First-principles data

PBEsol predicts that SrAl₂ZrO₆ (No. 155) (under 16 GPa) has a volume change of -7.053 %.

r2SCAN gives Li₄Cu₂Mn₂O₇ (No. 12) a maximum local spin moment of 3.570 μ_B.

PBE predicts that Ta₂O₅ (No. 139) has a total-energy difference E − E_Pmm2 of 66.11 meV per atom.

PBE+D3 predicts that SiC₇ (No. 187) has a computed band gap of 0.00 eV.

HSE06@PBE predicts that BaPbZr₂O₆ (No. 38) (under biaxial strain of +2.4% in the (001) plane, other dimensions fixed) has a computed lowest direct bandgap of 4.881 eV.

MEAM (force field) predicts that MnFeCo₃Ni₃ (No. 99) (biaxial ε∥ = +0.75%, (001) plane) has an E_strained − E_unstrained of 0.977 meV per atom and a mean in-plane stress σ∥ (positive = tensile) of 1.830 GPa.

PBEsol predicts that ScNbSi₄ (No. 22) has a formation enthalpy of -0.57 eV per atom.

Measurements on Pd (Fm-3m) find a volume of 14.75 Å³/atom (diffraction). revPBE gives bcc Pd a cell volume per atom of 15.7 Å³/atom.

PET-OMat-S (machine-learned potential) gives Ga₅PSb₄ (No. 160) a B0 of 48 GPa.

LDA predicts that V₂WMoS₈ (No. 25) (remark: doubtful) has a DOS within ~0.4 eV of EF of 0.461 states/eV per atom.

PET-MAD-S 1.6+D3(BJ) (machine-learned potential) predicts that TiSn3S6Se2 (Cm) (remark: without LO-TO splitting) has a highest optical phonon frequency at Γ of 344 cm⁻¹.

SevenNet-0 (machine-learned potential) predicts that Ga₆N₅P (No. 8) has a cell volume per atom of 13.2 Å³/atom.

Experiment gives CaCO3 (Pnma) a volume of 11.35 Å³/atom (diffraction). PET-OMat-S (machine-learned potential) predicts that aragonite CaCO3 (Pnma) has a cell volume per atom of 11.7 Å³/atom.

SevenNet-l3i5 (machine-learned potential) predicts that HfGeO₄ (No. 119) has an elastic stiffness constant C44 of 44.37 GPa, a Poisson's ratio from the Hill-averaged bulk and shear moduli of 0.350, a longitudinal wave speed cL in a polycrystal of 5.910 km s⁻¹, an aggregate shear-wave velocity VS of 2.835 km s⁻¹ and a ΘD (elastic) of 407.4 K.

LDA predicts that AgInCl₄ (No. 12) has a formation enthalpy of -1.14 eV per atom.

rev-vdW-DF2 gives HgPbSSe (No. 156) a D_calc of 6.578 g/cm3, a mean nearest-neighbour distance of 2.686 angstrom, a lattice parameter a of 4.387 angstrom, a cell parameter along the c axis of 7.857 angstrom and a ⟨dNN⟩ (Hg site, 4-fold coordination) of 2.669 angstrom.

PBEsol predicts that Mg3GaAs (Pm-3m) has a cell volume per atom of 24.6 Å³/atom.

PBE gives HgZnSeTe (R3m) (remark: doubtful) a Hill shear modulus of 17.43 GPa, a VRH-averaged elastic modulus E of 46.05 GPa, an elastic stiffness constant C11 of 69.14 GPa, an elastic stiffness constant C12 of 30.84 GPa, an elastic stiffness constant C13 of 26.59 GPa and an elastic stiffness constant C33 of 78.79 GPa.

PBEsol gives NbW₂ReS₈ (No. 25) (-0.8% strain applied along the [001] axis) a me* of 0.67 mₑ.

Experimentally, HfO2 (monoclinic, P21/c) has a band gap of 5.7 eV. PBE predicts that t-HfO₂ has a computed band gap of 4.70 eV.

PBE gives Ru₇Fe₅B₃ (No. 10) a lattice parameter a of 10.89 angstrom, a unit cell dimension b of 2.838 angstrom, a cell parameter along the c axis of 11.45 angstrom and an angle β between the conventional lattice vectors a and c of 90.10 degrees.

PBE+D3(BJ) gives Sn₂GeSe₆ (No. 12) (biaxial ε∥ = +2.4%, (001) plane) a lattice parameter a of 13.99 angstrom, a unit cell dimension b of 3.858 angstrom, a cell parameter along the c axis of 8.726 angstrom, a D_calc of 5.710 g/cm3, a mean nearest-neighbour distance of 2.644 angstrom and a shortest Ge–neighbor distance in the first coordination shell of 2.571 angstrom.

When unstrained TiO2 (phase not stated) is measured, the band gap is 3.0 eV (bulk). HSEsol predicts that TiO₂ (No. 152) (lattice fixed to that of SnO₂) has a computed band gap of 5.05 eV.

PBE+D2 gives Ag2Sn2C3 (R3m) a computed band gap of 0.00 eV.